Simulation summary

| crystal | space group | case | theory | remark | result | experimental value |
|---|---|---|---|---|---|---|
| hcp Ru | P63/mmc | - | PET-OMat-S (machine-learned potential) | - | c44 155.5 GPa; Poisson's ratio from the Hill-averaged bulk and shear moduli 0.250; longitudinal wave speed c_L in a polycrystal 6.598 km s⁻¹; isotropic aggregate V_S 3.810 km s⁻¹; Debye characteristic temperature from elastic data 525.4 K | C44 = 180.6 GPa (hcp), Poisson's ratio = 0.25 (hcp), longitudinal speed of sound = 6.75 km/s (single crystal), transverse speed of sound = 3668 m/s (polycrystal, 293 K), Debye temperature = 580 K (A3) |
| Na3As | No. 194 | - | DFT (PBE) | - | c44 9.83 GPa; Poisson's ratio from the Hill-averaged bulk and shear moduli 0.252; longitudinal wave speed c_L in a polycrystal 4.156 km s⁻¹; isotropic aggregate V_S 2.393 km s⁻¹; Debye characteristic temperature from elastic data 269.1 K | - |
| wurtzite InSb | No. 186 | input geometry: Cmc2_1, No. 36 | PBE+D4 | doubtful | c44 15.09 GPa; Poisson's ratio from the Hill-averaged bulk and shear moduli 0.312; empirically estimated Vickers hardness 2.723 GPa; longitudinal wave speed c_L in a polycrystal 3.429 km s⁻¹; isotropic aggregate V_S 1.792 km s⁻¹; Debye characteristic temperature from elastic data 182.5 K | InSb (F-43m): longitudinal speed of sound = 3.7 km/s, transverse speed of sound = 1.91 km/s (293 K); InSb (phase not stated): Debye temperature = 205 K (listed as high-temperature value); InSb (sphalerite, F-43m): Poisson's ratio = 0.27; InSb (zinc blende, F-43m): microindentation hardness = 225 kgf/mm², or 2.21 GPa (20 g load, PMT-3 microhardness tester) |
| WNb2CN2 | No. 156 | - | MACE-MPA-0 (machine-learned potential) | - | c44 91.20 GPa; Poisson's ratio from the Hill-averaged bulk and shear moduli 0.336; longitudinal wave speed c_L in a polycrystal 7.053 km s⁻¹; isotropic aggregate V_S 3.503 km s⁻¹; Debye characteristic temperature from elastic data 530.5 K | - |
| Nb2ZrHfO8 | No. 115 | - | SevenNet-0 (machine-learned potential) | - | c44 14.89 GPa | - |
| CdMgO2 | No. 123 | - | PET-OMat-S (machine-learned potential) | - | c44 70.76 GPa; Poisson's ratio from the Hill-averaged bulk and shear moduli 0.296; longitudinal wave speed c_L in a polycrystal 6.128 km s⁻¹; isotropic aggregate V_S 3.297 km s⁻¹; Debye characteristic temperature from elastic data 478.2 K | - |
| RbPF6 | No. 148 | - | SevenNet-l3i5 (machine-learned potential) | - | c44 3.85 GPa; Poisson's ratio from the Hill-averaged bulk and shear moduli 0.337; longitudinal wave speed c_L in a polycrystal 2.590 km s⁻¹; isotropic aggregate V_S 1.284 km s⁻¹; Debye characteristic temperature from elastic data 172.2 K | - |
| In5YN6 | P31m | - | GFN1-xTB (tight binding) | - | c44 13.67 GPa; Poisson's ratio from the Hill-averaged bulk and shear moduli 0.334; longitudinal wave speed c_L in a polycrystal 3.531 km s⁻¹; isotropic aggregate V_S 1.765 km s⁻¹; Debye characteristic temperature from elastic data 242.8 K | - |
| AlIn4P2Sb3 | No. 160 | - | PET-MAD-S 1.6 (machine-learned potential) | - | c44 21.62 GPa | - |
| CsCl-type HgLa | - | - | DFT (PBE) | - | c44 24.51 GPa; Poisson's ratio from the Hill-averaged bulk and shear moduli 0.358; longitudinal wave speed c_L in a polycrystal 2.754 km s⁻¹; isotropic aggregate V_S 1.296 km s⁻¹; Debye characteristic temperature from elastic data 139.7 K | - |
| Tl3CdNa4 | No. 115 | - | PET-OMAD-S (machine-learned potential) | - | c44 19.38 GPa | - |
| AlIn2Sc2N5 | No. 160 | - | PET-OMat-S+D3(BJ) (machine-learned potential) | - | c44 112.3 GPa; Poisson's ratio from the Hill-averaged bulk and shear moduli 0.241; longitudinal wave speed c_L in a polycrystal 7.632 km s⁻¹; isotropic aggregate V_S 4.459 km s⁻¹; Debye characteristic temperature from elastic data 657.6 K | - |
| MnCdSSe | No. 160 | - | MACE-MPA-0 (machine-learned potential) | not the ground state | c44 24.57 GPa | - |
| Mg6S3SeTe2 | P3m1 | - | PET-OMat-S (machine-learned potential) | - | c44 11.24 GPa | - |
| SnSi5 | P31m | - | GFN1-xTB (tight binding) | - | c44 29.00 GPa | - |
| HfFe2BaO6 | No. 146 | - | PET-OMat-S+D3(BJ) (machine-learned potential) | - | c44 45.13 GPa; Poisson's ratio from the Hill-averaged bulk and shear moduli 0.295; longitudinal wave speed c_L in a polycrystal 5.511 km s⁻¹; isotropic aggregate V_S 2.972 km s⁻¹; Debye characteristic temperature from elastic data 424.5 K | - |
| SnInAu2Li4 | No. 160 | - | MACE-MPA-0 (machine-learned potential) | - | c44 20.44 GPa | - |
| SnZnO3 | No. 155 | - | rigid-ion Morse (force field) | - | c44 74.62 GPa; Poisson's ratio from the Hill-averaged bulk and shear moduli 0.296; longitudinal wave speed c_L in a polycrystal 6.143 km s⁻¹; isotropic aggregate V_S 3.308 km s⁻¹; Debye characteristic temperature from elastic data 492.3 K | - |
| La2MgGeO6 | No. 123 | - | MACE-MPA-0 (machine-learned potential) | - | c44 82.11 GPa | - |
| GaAlSe3 | No. 155 | - | MACE-MPA-0 (machine-learned potential) | - | c44 17.02 GPa; Poisson's ratio from the Hill-averaged bulk and shear moduli 0.345; longitudinal wave speed c_L in a polycrystal 4.351 km s⁻¹; isotropic aggregate V_S 2.116 km s⁻¹; Debye characteristic temperature from elastic data 254.3 K | - |
| W | - | - | revPBE | - | c44 137.7 GPa; Poisson's ratio from the Hill-averaged bulk and shear moduli 0.291; longitudinal wave speed c_L in a polycrystal 5.135 km s⁻¹; isotropic aggregate V_S 2.786 km s⁻¹; Debye characteristic temperature from elastic data 364.5 K | C44 = 157 GPa (bcc, single crystal), Poisson's ratio = 0.27 (polycrystal, 298 K, typical value, isotropic), longitudinal speed of sound = 5410 m/s, transverse speed of sound = 2890 m/s (298 K, annealed), Debye temperature = 384 K (bcc, 0 K, from elastic constants) |
| 2H-ScCuO2 | No. 194 | - | PET-MAD-S 1.6 (machine-learned potential) | - | c44 24.35 GPa; Poisson's ratio from the Hill-averaged bulk and shear moduli 0.340; longitudinal wave speed c_L in a polycrystal 6.847 km s⁻¹; isotropic aggregate V_S 3.374 km s⁻¹; Debye characteristic temperature from elastic data 483.3 K | - |
| rocksalt YS | No. 225 | - | DFT (PBE) | - | c44 21.98 GPa | C44 = 30 GPa |
| Au | - | - | DFT (PBE) | - | c44 26.06 GPa; Poisson's ratio from the Hill-averaged bulk and shear moduli 0.438; longitudinal wave speed c_L in a polycrystal 3.002 km s⁻¹; isotropic aggregate V_S 1.001 km s⁻¹; Debye characteristic temperature from elastic data 129.4 K | C44 = 41.5 GPa (fcc, single crystal, 298 K), Poisson's ratio = 0.42, longitudinal speed of sound = 3.24 km/s (approximate), transverse speed of sound = 1200 m/s (293 K, hard-drawn), Debye temperature = 170 K (approximate) |